Computed values

Q: What does r2SCAN+rVV10 give for the (101) surface of Bi24ZrSb7S48 [P1]?
A: The surface energy σ is 0.3 J m⁻².

Task: estimate the r2SCAN result for the (112) surface of YRhZn2 [Cmcm].
Answer: surface energy σ 1.3 J m⁻²

Q: What does derived from HSE06, and from the study of doping limits (r2SCAN+rVV10, against HSE06's band edges) give for PrZnSbO [P4/nmm]?
A: The energy difference between the n-type and p-type doping limits is 1.70 eV.

Task: estimate the r2SCAN result for Bi12In3CrO28 [P1].
Answer: shear modulus G 41 GPa and Young's modulus E 104 GPa

Task: estimate the r2SCAN+U result for RaCd2V2O8 [I41/acd].
Answer: volume per atom 15 A^3/atom

Task: estimate the r2SCAN result for Ca9Ge3O2 [P-3m1].
Answer: mass density 3.15 g/cm^3, E_hull (compound itself excluded from the hull) 59 meV/atom and E_coh per atom 3.92 eV per atom

Q: What does DD-RSH-CAM with spin-orbit coupling give for Ba3Sb2O8 [R-3m]?
A: The calculated E_gap is 6.4 eV.

Task: estimate the HSE06 result for ThCuKS3 [Cmcm].
Answer: calculated smallest valence-to-conduction band separation at the same k-point 3.10 eV, calculated Eg^SOC 3.06 eV, mass density 4.69 g/cm^3 and E_hull (compound itself excluded from the hull) -29 meV/atom
Experimentally, it has an optical gap of 2.95 eV (at an unstated temperature, by optical spectroscopy).